Calculated properties

Ti3Ta6Mo2W [Immm] was studied in HSE, where its near-Fermi-level density of states (DOS, window half-width ≈ 0.4 eV) equals 0.866 states/eV per atom and its enthalpy of mixing ΔH_mix from the Immm end members TiTa2Mo and TiTa2W equals 0.423 meV/atom.
V3ZrS5Te3 [P3m1] was studied in LDA, where its near-Fermi-level density of states (DOS, window half-width ≈ 0.4 eV) equals 0.790 states/eV per atom, its DOS spin polarization near EF equals 40.82 % and its max. atomic spin moment ms equals 1.127 μ_B.
CoBa2Ge [Cm] was studied in HSEsol, where its near-Fermi-level density of states (DOS, window half-width ≈ 0.4 eV) equals 0.416 states/eV per atom and its DOS spin polarization near EF equals 6.62 %.
Within r²SCAN, Mo4S7Te [R3m] is found to have a near-Fermi-level density of states (DOS, window half-width ≈ 0.4 eV) of 0.597 states/eV per atom.
Mg3Zn3GeSe8 [C2/m] was studied in LDA, where its near-Fermi-level density of states (DOS, window half-width ≈ 0.4 eV) equals 0.279 states/eV per atom.
SnHf3Se6Te2 [P2/m] was studied in r²SCAN, where its near-Fermi-level density of states (DOS, window half-width ≈ 0.4 eV) equals 0.149 states/eV per atom.
Zr3Pd2PtZn3In3 [Imm2] was studied in r²SCAN, where its near-Fermi-level density of states (DOS, window half-width ≈ 0.4 eV) equals 0.347 states/eV per atom, its highest Γ-point phonon frequency of the simulation cell equals 203.3 cm-1 and its enthalpy of mixing ΔH_mix from the F-43m end members ZrPtZnIn and ZrPdZnIn equals -1.787 meV/atom.
NiCu2Y6Mg3 [Cmmm] was studied in WC, where its near-Fermi-level density of states (DOS, window half-width ≈ 0.4 eV) equals 0.862 states/eV per atom.
AuAgZr10 [C2/m] was studied in r²SCAN, where its near-Fermi-level density of states (DOS, window half-width ≈ 0.4 eV) equals 1.229 states/eV per atom, its VRH shear modulus G equals 29.02 GPa, its aggregate Young's modulus Y (VRH) equals 79.39 GPa, its Voigt-Reuss-Hill Poisson ratio ν_VRH equals 0.368, its polycrystalline P-wave velocity equals 4.248 km/s and its polycrystalline transverse sound velocity equals 1.941 km/s.
Pt5Mo [P2/m] was studied in TPSS, where its near-Fermi-level density of states (DOS, window half-width ≈ 0.4 eV) equals 1.062 states/eV per atom.
Within LDA, Ni2TiSi2 [Fmmm] is found to have a near-Fermi-level density of states (DOS, window half-width ≈ 0.4 eV) of 0.665 states/eV per atom.
RuCaO4F [C2/m] was studied in LDA, where its near-Fermi-level density of states (DOS, window half-width ≈ 0.4 eV) equals 0.531 states/eV per atom, its DOS spin polarization near EF equals 22.43 % and its max. atomic spin moment ms equals 0.417 μ_B.
Within GGA-PBEsol, Ta4Mo3Pt [Pmmm] is found to have a near-Fermi-level density of states (DOS, window half-width ≈ 0.4 eV) of 0.630 states/eV per atom, a VRH shear modulus G of 99.36 GPa, an aggregate Young's modulus Y (VRH) of 263.5 GPa, a highest Γ-point phonon frequency of the simulation cell of 249.6 cm-1, a Voigt-Reuss-Hill Poisson ratio ν_VRH of 0.326 and a polycrystalline P-wave velocity of 5.008 km/s.
Bi3Ni4PTe4 [P3m1] was studied in r2SCAN+rVV10, where its near-Fermi-level density of states (DOS, window half-width ≈ 0.4 eV) equals 0.425 states/eV per atom, its highest Γ-point phonon frequency of the simulation cell equals 294.3 cm-1 and its enthalpy of mixing ΔH_mix from the P3m1 end members NiPTe and NiBiTe equals 4.086 meV/atom.
InSn2Te3 [C2/m] was studied in GGA-PBEsol, where its near-Fermi-level density of states (DOS, window half-width ≈ 0.4 eV) equals 0.374 states/eV per atom.
Zn7STe6 [R-3m] was studied in GGA-PBEsol (remark: doubtful), where its near-Fermi-level density of states (DOS, window half-width ≈ 0.4 eV) equals 0.363 states/eV per atom.
GaInCr2O8 [Imm2] (cell parameters taken from Mo2InGaO8) was studied in rVV10, where its near-Fermi-level density of states (DOS, window half-width ≈ 0.4 eV) equals 0.388 states/eV per atom, its DOS spin polarization near EF equals 96.98 % and its max. atomic spin moment ms equals 1.501 μ_B.
Within SOGGA, Hf3Ti3Mo2WCu3 [Imm2] is found to have a near-Fermi-level density of states (DOS, window half-width ≈ 0.4 eV) of 0.732 states/eV per atom and an enthalpy of mixing ΔH_mix from the F-43m end members HfTiMoCu and HfTiWCu of -0.997 meV/atom.
Within rVV10, Nb3Ta3S4 [Amm2] (remark: doubtful) is found to have a near-Fermi-level density of states (DOS, window half-width ≈ 0.4 eV) of 0.508 states/eV per atom.
PdNi5Ti2 [I4/mmm] was studied in r2SCAN+rVV10, where its near-Fermi-level density of states (DOS, window half-width ≈ 0.4 eV) equals 0.693 states/eV per atom and its enthalpy of mixing ΔH_mix from the Pm-3m end members TiNi3 and TiPd3 equals 38.76 meV/atom.
Hf3Au [Pm-3n] was studied in r2SCAN+rVV10, where its near-Fermi-level density of states (DOS, window half-width ≈ 0.4 eV) equals 0.865 states/eV per atom.
Within optB88-vdW, ZrV2N3 [R32] (on the lattice of ZrNb2N3) is found to have a near-Fermi-level density of states (DOS, window half-width ≈ 0.4 eV) of 0.504 states/eV per atom, a DOS spin polarization near EF of -10.47 % and a max. atomic spin moment ms of 1.198 μ_B.
Within LDA, Nb6SnIr [Pm-3] is found to have a near-Fermi-level density of states (DOS, window half-width ≈ 0.4 eV) of 1.017 states/eV per atom, a VRH shear modulus G of 86.03 GPa, an aggregate Young's modulus Y (VRH) of 227.6 GPa, a highest Γ-point phonon frequency of the simulation cell of 257.8 cm-1, a Voigt-Reuss-Hill Poisson ratio ν_VRH of 0.323 and a polycrystalline P-wave velocity of 5.574 km/s.
CsCl-type CuY was studied in r²SCAN, where its near-Fermi-level density of states (DOS, window half-width ≈ 0.4 eV) equals 0.614 states/eV per atom, its VRH shear modulus G equals 37.17 GPa, its aggregate Young's modulus Y (VRH) equals 95.62 GPa, its elastic tensor component C11 equals 124.5 GPa, its elastic tensor component C12 equals 49.69 GPa and its elastic tensor component C44 equals 37.02 GPa. In the lab, it shows a C11 of 113.4 GPa (300 K, experiment quoted from Morris et al. 2004), a C12 of 48.4 GPa (300 K, experiment quoted from Morris et al. 2004) and a C44 of 32.3 GPa (300 K, experiment quoted from Morris et al. 2004).